Compound & Symmetry & System & Method & Remark & Result & experiment \\
\hline
ordered Mg₀.₂₅Cd₀.₁₂₅Zn₀.₆₂₅O & R3m, No. 160 & +0.75% biaxial strain in the (0001) plane & SevenNet-0 (machine-learned potential) & - & volume 13 Å³/atom & - \\
CoPd₂NiGe₄ & Pm, No. 6 & at 3 GPa & DFT (LDA) & - & lattice constant a 5.481 Å; lattice constant b 3.373 Å; lattice constant c 5.960 Å; density 9.358 g/cm³; mean distance to the nearest neighbour 2.360 Å; shortest distance from Co to its first shell of neighbours 2.347 Å & - \\
3C-SiC & - & - & GW (G₀W₀@PBE) & - & computed band gap 2.2 eV & band gap 2.3 eV (β, sphalerite, 298 K) \\
CuTaO₃ & R-3c, No. 167 & - & PBE+U & doubtful & hole mass (harmonic mean over directions) 2.631 m_e & - \\
marcasite-type FeP2 & Pnnm & +4.5% biaxial strain in the (001) plane & DFT-PBE & - & volume 14 Å³/atom & - \\
LiSbS₂ & C2/c, No. 15 & +0.8% uniaxial strain along [010] & DFT (LDA) & doubtful & energy relative to the unstrained cell 0.303 meV/atom; uniaxial stress, positive in tension 0.634 GPa & - \\
Pb5CdTe6 & C2/m & +2% uniaxial strain along [100], other dimensions held & PET-MAD-S 1.6 (machine-learned potential) & - & energy relative to the unstrained cell 2.607 meV/atom; uniaxial stress, positive in tension 1.200 GPa & - \\
Sr₂HfPbO₆ & Fm-3m, No. 225 & at 4.5 GPa & mBJ & - & computed smallest direct gap 4.314 eV & - \\
ordered W₀.₅Mo₀.₅ & Cmmm, No. 65 & +2% biaxial strain in the (010) plane, other dimensions held & EAM (force field) & - & energy relative to the unstrained cell 25.60 meV/atom; mean in-plane stress, positive in tension 12.36 GPa & - \\
VPBr & - & 2D sheet, +1% biaxial strain in its plane & hybrid DFT (HSE06) & doubtful: a missing or small moment may come from starting with too little spin, or none & largest spin moment on one atom 0.031 μB & - \\
GdCu₆Zn₂In₄ & Immm, No. 71 & - & PBE+U & - & net magnetic moment 0.0 μB/atom & - \\
ScV₂N₂I & P-6m2, No. 187 & - & DFT-PBEsol & - & density 6.141 g/cm³; mean distance to the nearest neighbour 2.135 Å; lattice constant a 3.124 Å; lattice constant c 9.653 Å; mean distance from the I site to its 2 nearest neighbours 2.581 Å & - \\
Zn2Si2S3Te3 & C2/m & - & DFT-PBE & - & density of states within about 0.2 eV of the Fermi level 0.283 states/eV per atom & - \\
MoRu2Al & Fm-3m & - & PET-MAD-S 1.6 (machine-learned potential) & - & lowest optical phonon at the zone centre (negative if imaginary) 134.0 cm⁻¹ & - \\
LuSmTe₂ & R-3m, No. 166 & - & DFT-PBEsol & - & net magnetic moment 1.5 μB/atom & - \\
SrSnO₃ & R-3, No. 148 & -1% uniaxial strain along [0001] & PBE+D3 & - & volume 15 Å³/atom & unstrained SrSnO3 (Pnma): volume 13.07 Å³/atom (diffraction) \\